Calculated properties

formula & symmetry & case & measured & functional & remark & result \\
\hline
hexagonal SiSn & P-6m2 & - & - & PET-OMat-S+D3(BJ) (machine-learned potential) & - & formation enthalpy 0.13 eV per atom \\
TaRuNiAl & P4mm & - & - & GGA-PBE & doubtful: it includes the strain energy of another functional's geometry & formation enthalpy -0.45 eV per atom \\
cubic TaW3 & Pm-3m & - & - & PET-OMAD-S (machine-learned potential) & - & mean atomic volume 16.5 Å^3/atom \\
NbC2 & P6/mmm & on the lattice of NbB2 & - & GGA-PBEsol & - & density of states within about 0.2 eV of the Fermi energy 0.506 states/eV per atom; Fermi-surface average of vF 7.617 10⁵ m/s; intraband plasma frequency ωp (isotropic average) 9.857 eV; Drude plasma frequency for light polarized in the basal plane 9.902 eV; bare c-axis plasma frequency ωp,c 9.769 eV; direction-averaged resistivity scaling figure of merit (ρ0λ) 4.344 10⁻¹⁶ Ω m² \\
cubic PbF2 & Fm-3m & - & band gap 5.84 eV (298 K, reflectance) & HSE06@PBE & - & computed minimum direct band gap 5.832 eV \\
Au5Sn & R32 & +2.4% uniaxial strain along [0001] & unstrained Au5Sn (R32): band gap 0 eV (a metal, no gap) & PW91 & - & computed bandgap 0.00 eV \\
rhombohedral InAlN2 & R-3m & [1-100]–[0001] shear strain: +2.25% & - & GGA-PBEsol & doubtful & electron effective mass 0.32 m_e \\
parascandolaite (KMgF3) & - & - & - & HSE03 & - & computed bandgap 9.26 eV \\